DFT results

Q: What does AM05 give for MnO3Si clinopyroxene?
A: The isotropic shear modulus is 33.1 GPa, the isotropic Young's modulus is 83.8 GPa, the isotropic Poisson's ratio is 0.266, the elastic constant C11 is 80.3 GPa, the elastic constant C12 is 24.8 GPa and the elastic constant C13 is 54.6 GPa.

Task: estimate the AM05 result for B2CLuNi2 (space group I4/mmm).
Answer: isotropic shear modulus 79.2 GPa, isotropic Young's modulus 211 GPa, isotropic Poisson's ratio 0.330, elastic constant C11 296 GPa, elastic constant C12 176 GPa and elastic constant C13 148 GPa
As measured, it has a C11 of 293.9 GPa (77 K, ultrasonic phase method) and a C12 of 163.4 GPa (77 K, ultrasonic phase method).

Task: estimate the revPBE result for zinc-blende InP (space group F-43m).
Answer: isotropic shear modulus 30.7 GPa, isotropic Young's modulus 77.9 GPa, isotropic Poisson's ratio 0.267, elastic constant C11 82.8 GPa, elastic constant C12 42.0 GPa and elastic constant C13 42.0 GPa
Measurements on InP (F-43m) find a shear modulus of 33 GPa, a Young's modulus of 89 GPa, a Poisson's ratio of 0.37 (zincblende, single crystal, 300 K, stress and strain within (111) plane, derived from measured elastic constants, ultrasound velocity), a C11 of 102.2 GPa (single crystal, 298 K) and a C12 of 56.1 GPa (298 K).

Q: What does rVV10 give for rock-salt SeYb (space group Fm-3m)?
A: The isotropic shear modulus is 39.2 GPa, the isotropic Young's modulus is 94.8 GPa, the isotropic Poisson's ratio is 0.208, the elastic constant C11 is 139 GPa, the elastic constant C12 is 11.7 GPa and the elastic constant C13 is 11.7 GPa.

Q: What does vdW-DF3-opt2 give for thenardite-type Cd2O4Si?
A: The isotropic shear modulus is 41.5 GPa, the isotropic Young's modulus is 112 GPa, the isotropic Poisson's ratio is 0.347, the elastic constant C11 is 184 GPa, the elastic constant C12 is 66.6 GPa and the elastic constant C13 is 130 GPa.

Task: estimate the r2SCANh result for half-Heusler HfNiSn (space group F-43m).
Answer: isotropic shear modulus 89.9 GPa, isotropic Young's modulus 223 GPa, isotropic Poisson's ratio 0.239, elastic constant C11 273 GPa, elastic constant C12 76.4 GPa and elastic constant C13 76.4 GPa
Measurements on it find a shear modulus of 65.9 GPa (half-Heusler, isotropic polycrystal, printed as c44, RUS), a Young's modulus of 161.1 GPa (half-Heusler, polycrystal, RUS) and a Poisson's ratio of 0.223 (half-Heusler, polycrystal, hot-pressed).

Task: estimate the r2SCAN+D3 result for marcasite-type FeSe2.
Answer: isotropic shear modulus 106 GPa, isotropic Young's modulus 250 GPa, isotropic Poisson's ratio 0.181, elastic constant C11 256 GPa, elastic constant C12 44.2 GPa and elastic constant C13 86.1 GPa

Task: estimate the HSE06 result for layered CoLiO2 (space group R-3m).
Answer: isotropic shear modulus 104 GPa, isotropic Young's modulus 258 GPa, isotropic Poisson's ratio 0.243, elastic constant C11 420 GPa, elastic constant C12 108 GPa and elastic constant C13 64.1 GPa
In the lab, it shows a shear modulus of 80 GPa (pulse-echo ultrasound), a Young's modulus of 198 GPa (pulse-echo ultrasound) and a Poisson's ratio of 0.24 (pulse-echo ultrasound).

Task: estimate the rev-vdW-DF2 result for β-AgI (space group P63mc).
Answer: isotropic shear modulus 4.42 GPa, isotropic Young's modulus 12.6 GPa, isotropic Poisson's ratio 0.429, elastic constant C11 35.5 GPa, elastic constant C12 28.0 GPa and elastic constant C13 24.8 GPa
When it is measured, the shear modulus is 4.4 GPa (β), the Young's modulus is 12 GPa (β), the Poisson's ratio is 0.4 (β), the C11 is 29.3 GPa (295 K), the C12 is 21.3 GPa (295 K) and the C13 is 19.6 GPa (β, single crystal, 298 K, constant electric field).

Task: estimate the HSEsol result for sursassite Al3H3Mn2O14Si3.
Answer: isotropic shear modulus 86.3 GPa, isotropic Young's modulus 217 GPa, isotropic Poisson's ratio 0.258, elastic constant C11 237 GPa, elastic constant C12 97.7 GPa and elastic constant C13 89.2 GPa

Task: estimate the PBE result for D024 Ni3Ti.
Answer: isotropic shear modulus 98.6 GPa, isotropic Young's modulus 253 GPa, isotropic Poisson's ratio 0.282, elastic constant C11 336 GPa, elastic constant C12 132 GPa and elastic constant C13 110 GPa

Q: What does HSE06 give for xenotime HoO4P?
A: The isotropic shear modulus is 68.6 GPa, the isotropic Young's modulus is 179 GPa, the isotropic Poisson's ratio is 0.303, the elastic constant C11 is 278 GPa, the elastic constant C12 is 30.2 GPa and the elastic constant C13 is 101 GPa.
When it is measured, the Young's modulus is 170 GPa (polycrystal, 98% dense) and the Poisson's ratio is 0.299 (polycrystal, 98% dense).